Computed values

At the DFT-PBE level, Ga5CoY (No. 123) ((001)-plane biaxial strain: +4.5%) shows a density of states within about 0.2 eV of the Fermi energy of 0.356 states/eV per atom, a total energy per atom referenced to zero strain of 32.72 meV atom⁻¹ and an avg. in-plane stress (+ = tension) of 6.272 GPa.
At the SCAN level, K2PdCl4 (potassium tetrachloropalladate) (No. 123) ((001)-plane biaxial strain: +0.75%) shows a V/N of 29.0 Å³/atom. As measured, unstrained K2PdCl4 (P4/mmm) has a volume of 28.77 Å³/atom (diffraction).
At the DFT-PBE level, orthorhombic MgSiN2 (Pna21) (-2% uniaxial strain along [100]) shows a lattice parameter a of 5.203 Å, a b of 6.555 Å, a c-axis lattice parameter of 5.032 Å, a ρ_calc of 3.112 g/cm³, a nearest-neighbor distance averaged over all atoms of 1.832 Å and a shortest N–X distance (X in the first shell) of 1.745 Å. Experiment gives MgSiN2 (Pna21) a = 5.272, b = 6.473, c = 4.986 Å (300 K, time-of-flight neutron powder diffraction, on the paper's own axes). Experiment gives unstrained MgSiN2 (Pna21) a density of 3140 kg/m³ (ceramic, 300 K).
At the DFT-PBEsol level, Ti3InN4 (Pm-3m) shows a density of states within about 0.2 eV of the Fermi energy of 0.484 states/eV per atom.
According to DFT-r2SCAN, SnGeTi2O8 (P3) (at 3 GPa) has a direction-averaged hole mass mh (harmonic mean) of 3.127 mₑ.
According to DFT-PBEsol, AlInPAs (No. 160) has a softest optical mode frequency at q = 0 (negative if unstable) of 65.82 cm-1.
According to DFT (LDA), Cu3AsSe4 (I-42m) (-1% biaxial strain in the (001) plane) has a V/N of 20.3 Å³/atom.
At the vdW-DF-C09 level, NiBr2 (nickel(II) bromide) (No. 166) shows a maximum spin magnetic moment on a single atom of 1.356 Bohr magnetons. As measured, it has an ordered moment of 2 μB (for Ni).
At the DFT (LDA) level, AlB3As4 (No. 215) ((001) plane strained biaxially by -4.5%, remaining dimensions unchanged) shows an average electron effective mass of 0.31 mₑ.
At the DFT-PBE level, Al2In (No. 71) shows a ρ_calc of 4.560 g/cm³, a nearest-neighbor distance averaged over all atoms of 2.911 Å, a lattice parameter a of 3.080 Å, a b of 3.973 Å, a c-axis lattice parameter of 10.05 Å and a mean distance d_avg of the 12 nearest atoms from the In site of 3.126 Å.
According to DFT-PBE, an atomically thin sheet of MoTiS4 has a density of states within about 0.2 eV of the Fermi energy of 0.563 states/eV per atom.
At the PET-OMat-S (machine-learned potential) level, NbN (niobium nitride) (No. 109) (remark: without LO-TO splitting) shows a maximum zone-center phonon frequency (no LO-TO splitting) of 556 cm-1.